DFT results

1. Pb2BeS2Se [P3m1]: PBEsol average volume per atom 22.9 Å3/atom
2. tetragonal CdMgS2 [I-42d, #122]: LDA enthalpy of formation -1.10 eV/atom
3. hexagonal SnAu2 [P63/mmc, #194]: PBEsol crystallographic density Dx 14.40 g/cm^3, mean nearest-neighbor separation 2.834 Å, unit cell dimension a 4.907 Å, c-axis lattice parameter 5.671 Å, ⟨d⟩ from the Sn site to its 11 NNs 3.016 Å
4. trigonal Ga2AsBi [P3m1, #156]: PBEsol unit cell dimension a 4.232 Å, c-axis lattice parameter 6.999 Å, crystallographic density Dx 6.477 g/cm^3, mean nearest-neighbor separation 2.542 Å, shortest interatomic distance involving Bi 2.661 Å
5. ZnTe [P6422]: PBE lowest Γ-point phonon frequency excluding acoustic modes (imaginary reported as negative) 48.81 cm⁻¹
6. ZrTi2N3 [C2/c]: PET-OMat-S (machine-learned potential) average volume per atom 10.5 Å3/atom
7. tetragonal HfRuSr2O6 [P4/mmm, #123], at 8 GPa: LAK magnetic moment per atom 0.20 μB per atom
8. orthorhombic NbAlO4 [Cmmm, #65], +3% uniaxial strain along [001]: HSE06@PBE computed band gap Eg 3.62 eV
9. triclinic SnHfMg4Si2N8 [P1, #1], on the lattice of Mg4SnGeSi2N8: PBEsol mean nearest-neighbor separation 1.847 Å, ⟨d⟩ from the Hf site to its 4 NNs 2.022 Å
10. monoclinic Pt2SnTaTe8 [P2/m, #10]: r2SCAN+D3(BJ) ⟨d⟩ from the Te site to its 3 NNs 2.800 Å
11. orthorhombic Cr2W2ZrHf [Imm2, #44]: PBE average volume per atom 16.8 Å3/atom
12. hexagonal Li6PBi [P-6m2, #187], +0.75% biaxial strain in the (0001) plane: PET-OMAD-S (machine-learned potential) (remark: without LO-TO splitting) ω_max(Γ) 476 cm⁻¹
13. triclinic Sb4Se3Te3 [P-1, #2], -1% biaxial strain in the (001) plane: PET-OMat-S+D3(BJ) (machine-learned potential) strain energy 0.995 meV/atom, half-trace of the in-plane stress tensor (compression negative) -0.548 GPa
14. trigonal CoMgO2 [P3m1, #156]: PBEsol enthalpy of formation -1.65 eV/atom
15. monoclinic ZnCd3S2Se2 [Pm, #6], +2.4% biaxial strain in the (001) plane: HSE06@PBE computed minimum direct energy gap 1.645 eV
16. tetragonal ZnCdSe2 [P-4m2, #115]: PBE electron band mass 0.06 m_0
17. trigonal Zr2SSe3 [P3m1, #156]: GFN1-xTB (tight binding) (remark: doubtful: it relaxed to a cell whose proportions differ from the given one's by over 8%) average volume per atom 23.7 Å3/atom
18. Mg3GeZn2O6 [P3m1]: PBEsol electron band mass 1.00 m_0
19. orthorhombic Al11PtTa4 [C222, #21]: EAM (force field) (remark: doubtful: it relaxed to a cell whose proportions differ from the given one's by over 8%; without LO-TO splitting) ω_max(Γ) 317 cm⁻¹
20. orthorhombic WTaAs2 [Pmm2, #25], -1.5% uniaxial strain along [001], other dimensions held: LDA average DOS within approximately ±0.2 eV of the Fermi level 0.385 states/eV per atom, mean Fermi speed 4.784 10⁵ m/s
21. monoclinic SnCdO2 [P21/m, #11], at 12 GPa: PET-MAD-S 1.6+D3(BJ) (machine-learned potential) average volume per atom 12.8 Å3/atom
22. Cd2SnGeO6 [R3], on the lattice of Zn2SnGeO6: PBE mean nearest-neighbor separation 1.945 Å, ⟨d⟩ from the Cd site to its 3 NNs 2.129 Å
23. face-centered cubic Pd: PBEsol average volume per atom 14.5 Å3/atom [measured: volume = 14.75 Å³/atom (diffraction)]
24. CsCl-type GaIr, on the lattice of IrAl: r2SCAN (remark: doubtful: differences from other cells or methods may come from unequal k-meshes, smearings or other settings) polycrystalline shear modulus in the Voigt-Reuss-Hill approximation 72.21 GPa, VRH-averaged elastic modulus E 200.1 GPa, c11 378.8 GPa, c12 247.1 GPa, c44 76.78 GPa, νH 0.385